{"formula": "rock salt ZnO", "xc": "PBE+D3(BJ)", "mean electronic dielectric constant ε∞": 5.402, "measured": "ZnO (P63mc): electronic permittivity 3.7"}
{"formula": "SnSe", "case": "isolated sheet, -2% biaxial strain in its plane", "xc": "WC", "electron affinity [eV]": 3.4}
{"formula": "HfWO5", "sg": "C2/m", "case": "Cm order with 71% unlike pairs", "xc": "PBEsol", "E_form [eV per atom]": -2.7}
{"formula": "Al2YLuO6", "sg": "Pm", "xc": "MACE-MPA-0 (machine-learned potential)", "volume [Å3/atom]": 12}
{"formula": "ordered Si0.5Ge0.5", "sg": "Ama2, #40", "case": "+4.5% shear strain between [001] and [010]", "xc": "GFN1-xTB (tight binding)", "frequency of the lowest Γ-point optical mode (negative values denote imaginary frequencies) [cm-1]": 58.41}
{"formula": "Zn6S3SeTe2", "sg": "P3m1", "xc": "PBE", "remark": "doubtful: the gap is so narrow that the bands may be inverted", "electron effective mass m* [m0]": 0.09}
{"formula": "ordered PbHf0.5Zr0.5O3", "sg": "Pmm2, #25", "xc": "PBE", "volume [Å3/atom]": 15}
{"formula": "BaTiO3", "sg": "C222_1, #20", "case": "+1% uniaxial strain along [001]", "xc": "WC", "electron effective mass m* [m0]": 0.84, "measured": "BaTiO3 (P4mm): electron mass 6.5 m_e (n-type)"}
{"formula": "NiAs-type TiS", "case": "-1% uniaxial strain along [0001]", "xc": "PBEsol", "computed energy gap [eV]": 0.0}
{"formula": "Hf2TiCN2", "sg": "Imm2, #44", "case": "+0.75% biaxial strain in the (001) plane", "xc": "LDA", "density of states N(E) averaged over approximately EF ± 0.2 eV [states/eV per atom]": 0.325}
{"formula": "YGa2", "sg": "P6/mmm, #191", "xc": "r2SCAN", "volume [Å3/atom]": 21, "measured": "volume 21.05 Å³/atom (diffraction)"}
{"formula": "CuV2Se4", "sg": "Fd-3m, #227", "xc": "PBEsol", "volume [Å3/atom]": 19}
{"formula": "ReSTe", "sg": "P6_3mc, #186", "xc": "LDA", "volume [Å3/atom]": 20, "measured": "ReSTe (F-43m): volume 21.19 Å³/atom (diffraction)"}
{"formula": "vacancy-ordered double perovskite Cs2SnI6", "case": "+1% biaxial strain in the (110) plane, other dimensions held", "xc": "MACE-MPA-0 (machine-learned potential)", "remark": "without LO-TO splitting", "maximum zone-center phonon frequency (no LO-TO splitting) [cm-1]": 148}
{"formula": "BaSrNb2O6", "sg": "P4/mmm", "xc": "PBE", "density of states N(E) averaged over approximately EF ± 0.2 eV [states/eV per atom]": 0.256, "Voigt–Reuss–Hill shear modulus [GPa]": 82.68, "Young's modulus (Voigt–Reuss–Hill average) [GPa]": 213.8, "νH": 0.293, "polycrystalline longitudinal elastic wave velocity vl [km s⁻¹]": 6.773, "polycrystalline shear wave velocity [km s⁻¹]": 3.668}
{"formula": "Rh", "sg": "Fm-3m", "xc": "optB88-vdW", "density of states N(E) averaged over approximately EF ± 0.2 eV [states/eV per atom]": 1.347, "mean Fermi speed [10⁵ m/s]": 5.962, "Voigt–Reuss–Hill shear modulus [GPa]": 150.7, "Young's modulus (Voigt–Reuss–Hill average) [GPa]": 379.0, "C11 [GPa]": 413.6, "C12 [GPa]": 184.1, "measured": "shear modulus 147 GPa (fcc, 298 K, annealed), Young's modulus 379 GPa (fcc, 293 K), C11 413 GPa (single crystal), C12 194 GPa (fcc, 300 K)"}